Crystal	Symmetry	Case	experiment	Method	Average volume per atom [A^3/atom]
Y<sub>2</sub>TiO<sub>7</sub>	Pnma, No. 62	-	-	r2SCAN+rVV10	11.5
Ti<sub>2</sub>HfO<sub>5</sub>	P6<sub>3</sub>/mmc, No. 194	-	-	r2SCAN+U	12.3
orthorhombic DyFe₄Si₂	Pnnm	without spin polarization	-	DFT (r2SCAN)	12.9
WNb<sub>7</sub>Ti<sub>2</sub>Se<sub>16</sub>	P-6m2, No. 187	-	-	r2SCAN+rVV10	20.7
TiRuS3	Pm	-	-	r2SCAN+rVV10	16.6
Zr5FeAu2	Pnma	-	-	DFT (r2SCAN)	20.2
Li2FeIn2O5	Cm	-	-	r2SCAN+U	10.7
BiInWSe5	P1	-	-	r2SCAN+rVV10	25.6
BeTh<sub>2</sub>Si<sub>3</sub>	Fmmm, No. 69	-	-	DFT (r2SCAN)	19.7
La<sub>2</sub>Ca<sub>2</sub>O<sub>5</sub>	P-1, No. 2	-	-	DFT (r2SCAN)	15.7
Bi<sub>36</sub>Rh<sub>11</sub>Fe	P-3, No. 147	-	-	r2SCAN+rVV10	28.1
In2Ge3Sb2	Imm2	-	-	r2SCAN+rVV10	29.3
δ-niobium nitride	-	-	volume 10.47 Å³/atom (diffraction)	DFT (r2SCAN)	10.7
chromium gallium carbide	P6<sub>3</sub>/mmc, No. 194	-	-	DFT (r2SCAN)	11.9
Zn2CrS4	Fd-3m	-	-	r2SCAN+rVV10	18.0
inverse spinel CuFe2O4	Imma	-	-	r2SCAN+U	10.6